Computed values

Nb₅Se₃S (space group No. 8) by GGA-PBEsol => average volume per atom 17.9 Å³ per atom
C₂H₆Br₅SeTa (space group No. 36), +0.8% biaxial strain in the (100) plane by optB88-vdW => calculated lowest direct band-gap energy E_dir 2.036 eV
Sn₂C₃ (space group No. 44) by r²SCAN => density of electronic states g(E) within roughly 0.2 eV on either side of the Fermi level 0.219 states/eV per atom
famatinite-type In₃GaAs₄, +3% uniaxial strain along [001] by GGA-PBEsol => average volume per atom 27.0 Å³ per atom
C₁₀H₁₂P₂O₄ (space group No. 2), at 2 GPa by r2SCAN+D3(BJ) (remark: doubtful) => c lattice constant 8.783 Å
Nb₂CoIrSi₂ (space group No. 115) by LDA (remark: doubtful: it includes the strain energy of another functional's geometry) => formation energy per atom -0.71 eV atom⁻¹
MgZnO2 (space group Cm) by r²SCAN => calculated E_g 2.30 eV [observed: MgZnO2 (alloy, P63mc): band gap = 4.5 eV (film)]
Cr₃Se₄ (space group No. 2), +3% biaxial strain in the (001) plane by PET-OMat-S (machine-learned potential) (remark: doubtful) => average volume per atom 20.8 Å³ per atom
HgPbS (space group No. 156) by r2SCAN+rVV10 => formation energy per atom -0.34 eV atom⁻¹
Fe6PtPdNi2 (space group P4mm), -4.5% biaxial strain in the (001) plane, other dimensions held by HSE => calculated E_g 0.00 eV
InAl₄NSb₄ (space group No. 82), at 1 GPa by GGA-PBEsol => m_e* 0.08 m_e
CuMnO₂ (space group No. 2), +0.5% uniaxial strain along [100] by GGA-PBEsol => average volume per atom 11.2 Å³ per atom [observed: unstrained CuMnO2 (C2/m): volume = 11.38 Å³/atom (diffraction)]